Calculated properties

rMS-RPBEl run on Sc4CdCu2Zn (R-3m) (remark: doubtful: it includes the strain energy of another functional's geometry) finished: heat of formation = -0.3 eV/atom
DFT-r2SCAN run on Ag2MnSiSe4 (I-4) finished: largest local magnetic moment (spin contribution) = 4.356 μ_B
HSE06+D3 run on C8H10N14O4 (P-1), +2% biaxial strain in the (001) plane, other dimensions held finished: theoretical band gap = 3.2 eV
DFT-PBEsol run on HfZrTaS6 (P3m1), at 0.5 GPa finished: theoretical band gap = 0.0 eV
PET-OMat-S (machine-learned potential) run on PuIn2 (Cmmm), +2.25% biaxial strain in the (100) plane (remark: not the ground state) finished: atomic volume = 26 A^3/atom
DFT-HSE06 run on CaZrSiGeO7 (P1), -2.4% biaxial strain in the (001) plane, other dimensions held finished: theoretical minimum direct band gap = 6.716 eV, avg. in-plane stress (+ = tension) = -7.976 GPa
DSH run on wurtzite-derived Zn2PN3, +2% biaxial strain in the (001) plane finished: theoretical band gap = 4.3 eV; vs observed: unstrained Zn2PN3 (Cmc21): band gap 4.2 eV (powder, N K-edge X-ray emission and absorption spectroscopy)
DFT (LDA) run on tin monoxide, isolated sheet finished: VBM depth below vacuum = 5.8 eV